First-principles data

Within r²SCAN, a substitutional chlorine impurity at the oxygen site (site 1 of 9) in GaAlO₃ in Cm (1 out of 27) is found to have a lattice parameter a of 16.33 Å, a b lattice parameter of 3.142 Å, a lattice constant c of 6.112 Å, an average distance from the impurity site to the 3 nearest atoms of 2.157 Å and an atomic volume change ΔΩ/Ω0 of 4.324 %.
Within r²SCAN+rVV10, a neutral Ru vacancy (next to 8 Al, 2 Co and 4 Ru) in NbRu3Co2Al4 in P4mm (40-atom cell) is found to have an electronic density of states near the Fermi level (within about 0.4 eV) of 0.515 states/eV per atom.
PtAg7 in Fm-3m was studied in optB88-vdW, where its electronic density of states near the Fermi level (within about 0.4 eV) equals 0.240 states/eV per atom.
Within r²SCAN, the (010) Ag₄Al₃ surface in Cm (4.4 Å slab) is found to have a workfunction of 4.45 eV.
Within HSE06, the (110) ordered BeSe₀.₅Te₀.₅ surface in I4̄2d (9.5 Å slab) is found to have an average nearest-neighbor distance ⟨dNN⟩ of 2.241 Å, a vertical distance between the film's topmost and bottommost nuclei of 8.024 Å and a smallest interatomic separation of 2.134 Å.
The (001) surface of CrRu3 in Pmmn (9.2 Å film) was studied in optB88-vdW, where its electronic density of states near the Fermi level (within about 0.2 eV) equals 1.003 states/eV per atom.
Within r²SCAN+rVV10, Co₂FeSi in Fm3̄m is found to have an electronic density of states near the Fermi level (within about 0.4 eV) of 0.319 states/eV per atom, a spin polarization P close to the Fermi level of -13.54 % and a maximum site-projected spin moment of 3.115 μB. In the lab, it shows an ordered moment of 2.6 μB (L2_1 full Heusler, for Fe, 300 K, XMCD at L2).
A substitutional arsenic impurity at the tin site (site 2 of 2) in Sn₃Te₄ in R3̄m (1 out of 12) was studied in rVV10, where its electronic density of states near the Fermi level (within about 0.4 eV) equals 0.534 states/eV per atom.
YbNi₂Si₂ in I4/mmm was studied in r²SCAN (remark: doubtful), where its electronic density of states near the Fermi level (within about 0.2 eV) equals 1.327 states/eV per atom.
A substitutional germanium impurity at the carbon site (site 3 of 3) in Cu₂C₃S₃ in P1̄ (1 out of 12) was studied in r²SCAN, where its lattice parameter a equals 3.961 Å, its b lattice parameter equals 8.231 Å, its lattice constant c equals 8.300 Å, its average distance from the impurity site to the 2 nearest atoms equals 1.854 Å and its atomic volume change ΔΩ/Ω0 equals 3.638 %.
A substitutional copper impurity at the silicon site in TaSi₂ in P3₂12 (1 out of 18) was studied in WC, where its electronic density of states near the Fermi level (within about 0.4 eV) equals 0.272 states/eV per atom.
A (110)-oriented film of V₃W₆Cr₂ (~8 Å thick, indexed on the ordered crystal's axes, outermost Cr replaced by Mn) was studied in PBEsol, where its average nearest-neighbor distance ⟨dNN⟩ equals 2.529 Å, its thickness d from the bottommost to the topmost atom equals 7.546 Å and its minimum distance d_min from a substitution site to any atom in the rest of the slab equals 2.453 Å.